Simulation summary

Q: What does r2SCAN+rVV10 give for Cd5TeS4 in R3m?
A: The modulus of rigidity (G) is 15.3 GPa, the tensile modulus is 42.1 GPa, the transverse contraction ratio is 0.38, the calculated density is 5.08 g cm⁻³, the bulk modulus (K) is 57.2 GPa and the elastic anisotropy index Aᵁ is 1.5.

Task: estimate the r2SCAN+rVV10 result for BaSr3Pt in I4mm.
Answer: modulus of rigidity (G) 11.6 GPa, tensile modulus 28.2 GPa, transverse contraction ratio 0.22, calculated density 4.27 g cm⁻³, bulk modulus (K) 15.9 GPa and elastic anisotropy index Aᵁ 0.33

Task: estimate the r²SCAN result for Sc$_{4}$Pd$_{2}$AgIn intermetallic in R-3m, #166.
Answer: modulus of rigidity (G) 33.1 GPa, tensile modulus 89.5 GPa, transverse contraction ratio 0.35, calculated density 6.56 g cm⁻³, bulk modulus (K) 99.4 GPa and elastic anisotropy index Aᵁ 0.29

Q: What does r²SCAN give for As$_4$CaMg$_5$ in P$\bar{3}$m1?
A: The modulus of rigidity (G) is 31.9 GPa, the tensile modulus is 80.7 GPa, the transverse contraction ratio is 0.26, the calculated density is 3.45 g cm⁻³, the bulk modulus (K) is 56.4 GPa and the elastic anisotropy index Aᵁ is 0.59.

Task: estimate the r2SCAN+rVV10 result for C$_{24}$H$_{38}$Si$_2$ in P$\bar{1}$.
Answer: modulus of rigidity (G) 5.7 GPa, tensile modulus 14.5 GPa, transverse contraction ratio 0.27, calculated density 1.19 g cm⁻³, bulk modulus (K) 9.8 GPa and elastic anisotropy index Aᵁ 2.1

Q: What does r²SCAN give for AuGe$_4$Pd$_2$ in R$\bar{3}$m?
A: The modulus of rigidity (G) is 18.9 GPa, the tensile modulus is 53.7 GPa, the transverse contraction ratio is 0.42, the calculated density is 9.14 g cm⁻³, the bulk modulus (K) is 110 GPa and the elastic anisotropy index Aᵁ is 1.3.

Q: What does r²SCAN give for Co2NbGa in Fm-3m?
A: The modulus of rigidity (G) is 99.4 GPa, the tensile modulus is 257 GPa, the transverse contraction ratio is 0.29, the calculated density is 8.96 g cm⁻³, the bulk modulus (K) is 206 GPa and the elastic anisotropy index Aᵁ is 0.62.

Task: estimate the r2SCAN+U result for yttrium manganese fluoride (Y$_{2}$MnF$_{8}$) in C2/m, #12.
Answer: modulus of rigidity (G) 44.2 GPa, tensile modulus 114 GPa, transverse contraction ratio 0.29, calculated density 4.92 g cm⁻³, bulk modulus (K) 74.1 GPa and elastic anisotropy index Aᵁ 2.3

Task: estimate the r²SCAN result for GePdTe in Pca2$_1$.
Answer: modulus of rigidity (G) 45.5 GPa, tensile modulus 118 GPa, transverse contraction ratio 0.29, calculated density 8.02 g cm⁻³, bulk modulus (K) 94.7 GPa and elastic anisotropy index Aᵁ 0.45

Task: estimate the r²SCAN result for AuBi$_2$Rh in P$\bar{3}$m1.
Answer: modulus of rigidity (G) 24.6 GPa, tensile modulus 68.1 GPa, transverse contraction ratio 0.38, calculated density 12.7 g cm⁻³, bulk modulus (K) 95.4 GPa and elastic anisotropy index Aᵁ 0.60

Task: estimate the r²SCAN result for CmPt2 in Fd-3m.
Answer: modulus of rigidity (G) 75.3 GPa, tensile modulus 197 GPa, transverse contraction ratio 0.31, calculated density 18.5 g cm⁻³, bulk modulus (K) 172 GPa and elastic anisotropy index Aᵁ 0.25

Q: What does r²SCAN give for NbSnY in P4/nmm?
A: The modulus of rigidity (G) is 30.1 GPa, the tensile modulus is 81.8 GPa, the transverse contraction ratio is 0.36, the calculated density is 6.93 g cm⁻³, the bulk modulus (K) is 95.4 GPa and the elastic anisotropy index Aᵁ is 21.

Task: estimate the r2SCAN+U+rVV10 result for AgCrF6 in P-1.
Answer: modulus of rigidity (G) 18.6 GPa, tensile modulus 48.4 GPa, transverse contraction ratio 0.30, calculated density 4.59 g cm⁻³, bulk modulus (K) 39.0 GPa and elastic anisotropy index Aᵁ 5.0

As measured, Ca2N (R-3m) has a bulk modulus of 45 GPa (synchrotron powder XRD in a diamond-anvil cell at room temperature).
Task: estimate the r2SCAN+rVV10 result for Ca2N in P-3m1.
Answer: modulus of rigidity (G) 14.1 GPa, tensile modulus 37.6 GPa, transverse contraction ratio 0.33, calculated density 2.19 g cm⁻³, bulk modulus (K) 35.0 GPa and elastic anisotropy index Aᵁ 27

Q: What does r²SCAN give for CuLaSn in P6$_3$/mmc?
A: The modulus of rigidity (G) is 43.3 GPa, the tensile modulus is 108 GPa, the transverse contraction ratio is 0.25, the calculated density is 7.06 g cm⁻³, the bulk modulus (K) is 68.4 GPa and the elastic anisotropy index Aᵁ is 0.27.

Q: What does r2SCAN+rVV10 give for Ba2GeTe4 in Ama2?
A: The modulus of rigidity (G) is 11.8 GPa, the tensile modulus is 30.2 GPa, the transverse contraction ratio is 0.28, the calculated density is 5.26 g cm⁻³, the bulk modulus (K) is 22.3 GPa and the elastic anisotropy index Aᵁ is 0.18.

Q: What does r2SCAN+rVV10 give for AlSe$_3$Y in Cmc2$_1$?
A: The modulus of rigidity (G) is 15.0 GPa, the tensile modulus is 38.8 GPa, the transverse contraction ratio is 0.29, the calculated density is 4.27 g cm⁻³, the bulk modulus (K) is 28.3 GPa and the elastic anisotropy index Aᵁ is 2.7.

Task: estimate the r2SCAN+rVV10 result for In$_2$Se$_3$TeZn in P1.
Answer: modulus of rigidity (G) 18.9 GPa, tensile modulus 48.4 GPa, transverse contraction ratio 0.28, calculated density 5.49 g cm⁻³, bulk modulus (K) 36.0 GPa and elastic anisotropy index Aᵁ 1.3

Q: What does r2SCAN+rVV10 give for C$_7$H$_6$NNaO$_3$S$_2$ in P2$_1$2$_1$2$_1$?
A: The modulus of rigidity (G) is 8.0 GPa, the tensile modulus is 20.3 GPa, the transverse contraction ratio is 0.27, the calculated density is 1.77 g cm⁻³, the bulk modulus (K) is 14.1 GPa and the elastic anisotropy index Aᵁ is 0.98.

Task: estimate the r²SCAN result for Hf2Ru6B in Fm-3m.
Answer: modulus of rigidity (G) 107 GPa, tensile modulus 283 GPa, transverse contraction ratio 0.32, calculated density 12.6 g cm⁻³, bulk modulus (K) 259 GPa and elastic anisotropy index Aᵁ 0.32

Q: What does r2SCAN+rVV10 give for C2H3InO5 in I-42d?
A: The modulus of rigidity (G) is 10.1 GPa, the tensile modulus is 28.0 GPa, the transverse contraction ratio is 0.38, the calculated density is 3.17 g cm⁻³, the bulk modulus (K) is 38.9 GPa and the elastic anisotropy index Aᵁ is 7.7.

Task: estimate the r²SCAN result for Zr2FePtBi2 in I-42d.
Answer: modulus of rigidity (G) 56.2 GPa, tensile modulus 148 GPa, transverse contraction ratio 0.31, calculated density 11 g cm⁻³, bulk modulus (K) 131 GPa and elastic anisotropy index Aᵁ 0.16

Task: estimate the r²SCAN result for Mn2CuGe in P4/mmm.
Answer: modulus of rigidity (G) 62.5 GPa, tensile modulus 155 GPa, transverse contraction ratio 0.24, calculated density 7.46 g cm⁻³, bulk modulus (K) 101 GPa and elastic anisotropy index Aᵁ 0.45

Q: What does r²SCAN give for Rh$_2$SbTe$_3$ in Pm?
A: The modulus of rigidity (G) is 49.5 GPa, the tensile modulus is 128 GPa, the transverse contraction ratio is 0.30, the calculated density is 8.31 g cm⁻³, the bulk modulus (K) is 105 GPa and the elastic anisotropy index Aᵁ is 0.31.